DFT results

NiPtBi3 (space group P21/m) / HSE12s / theoretical E_gap 0.00 eV
MgAl2Nb6C3 (space group No. 9) / PET-MAD-S 1.6 (machine-learned potential) / average volume per atom 14.9 A^3/atom
Cs2AgBr7 (space group No. 139) / MS1 / enthalpy of formation -0.97 eV/atom
Zn4InAlO7 (space group No. 194), -0.8% [1-100] uniaxial strain / LDA / theoretical smallest direct gap 1.419 eV
C18H8N4O2 (space group No. 12), external pressure of 2 GPa / HSE06+D3(BJ) / average volume per atom 8.8 A^3/atom; vs experiment: C18H8N4O2 (C2/m) at ambient pressure: volume 10.04 Å³/atom (296 K, diffraction)
CaAuGa6 (space group No. 123) / r²SCAN / unit cell dimension a 4.408 angstrom / length of lattice vector c 8.035 angstrom / mass per unit volume 6.971 g/cm^3 / average distance from each atom to its closest neighbor 2.651 angstrom / distance from calcium to the closest atom in its first coordination shell 3.345 angstrom / maximum distance from Ca to its first-shell neighbors 3.395 angstrom
VNiSi (space group Pnma) / LAK / theoretical E_gap 0.00 eV
C4H16Cl6N2Pt (space group No. 71), -2.4% [100] uniaxial strain / WC (remark: doubtful) / m_e* 2.36 m_e
CdO (space group Pm-3m), at 6 GPa / LDA / average volume per atom 11.1 A^3/atom; vs experiment: CdO (Fm-3m) at ambient pressure: volume 12.94 Å³/atom (diffraction)
Hf3ZrO8 (space group P-4m2) / HSE06@PBE / theoretical E_gap 6.44 eV
UAu2 (space group No. 65), biaxial ε_∥ = +3%, (001) plane / HSE (remark: doubtful: the result may have an error that comes from the set-up or the analysis) / highest spin magnetic moment among all atomic sites 2.535 Bohr magnetons; vs experiment: unstrained UAu2 (P6/mmm): ordered moment 1 μB (for U, 2 K, magnetometry and neutron diffraction)
ScPd6Si2 (space group No. 189) / PET-MAD-S 1.6 (machine-learned potential) (remark: without LO-TO splitting) / top zone-centre optical mode 294 cm⁻¹
Mn2NiMoO6 (space group No. 146) / GGA-PBEsol (remark: doubtful) / unit cell dimension a 4.873 angstrom / length of lattice vector c 14.28 angstrom / mass per unit volume 6.113 g/cm^3 / average distance from each atom to its closest neighbor 1.943 angstrom
Lu2Se3 (space group R-3m) / r²SCAN+D3(BJ) / mass per unit volume 6.892 g/cm^3 / average distance from each atom to its closest neighbor 2.742 angstrom / unit cell dimension a 4.017 angstrom / length of lattice vector c 30.36 angstrom / average Se-site bond length (first coordination sphere) 2.823 angstrom
ordered Zr0.75Ti0.25S2 (space group No. 166) / rev-vdW-DF2 / hole conductivity effective mass (directional harmonic mean) 0.688 m_e
CdSbTe2Cl (space group C2/m) / SOGGA / theoretical smallest direct gap 0.652 eV